Calculated properties

K₃FeO₄ (#121)
functional: r2SCAN+U
atomic volume: 18.7 Å^3/atom
observed: K3FeO4 (Pnma): volume 17.15 Å³/atom (diffraction)

LaNi₃CuAl (#10)
functional: DFT (r2SCAN)
atomic volume: 15.0 Å^3/atom

NpGa2 (C2/m)
functional: DFT (r2SCAN)
atomic volume: 21.8 Å^3/atom

Fe₇(AsO₄)₆ (#2)
functional: r2SCAN+U
atomic volume: 12.3 Å^3/atom
observed: volume 12.10 Å³/atom (293 K, diffraction)

SrBe₂N₂ (#140)
functional: r2SCAN+rVV10
atomic volume: 11.7 Å^3/atom
observed: volume 11.93 Å³/atom (diffraction)

RbAuS (#63)
functional: DFT (PBE)
atomic volume: 32.6 Å^3/atom
observed: volume 29.63 Å³/atom (diffraction)

monoclinic Cu₂GeS₃
functional: DFT (r2SCAN)
atomic volume: 18.3 Å^3/atom

Na₂AgZnF₆ (#14)
functional: DFT (r2SCAN)
atomic volume: 12.7 Å^3/atom

Na2MgMn3Cl11 (Cm)
functional: r2SCAN+U
atomic volume: 23.8 Å^3/atom

VReCl₆ (#157)
functional: r2SCAN+rVV10
atomic volume: 23.7 Å^3/atom

CaHo₂O₄ (#227)
functional: DFT (r2SCAN)
atomic volume: 15.5 Å^3/atom

LiMo₂S₄F (#156)
functional: r2SCAN+rVV10
atomic volume: 16.3 Å^3/atom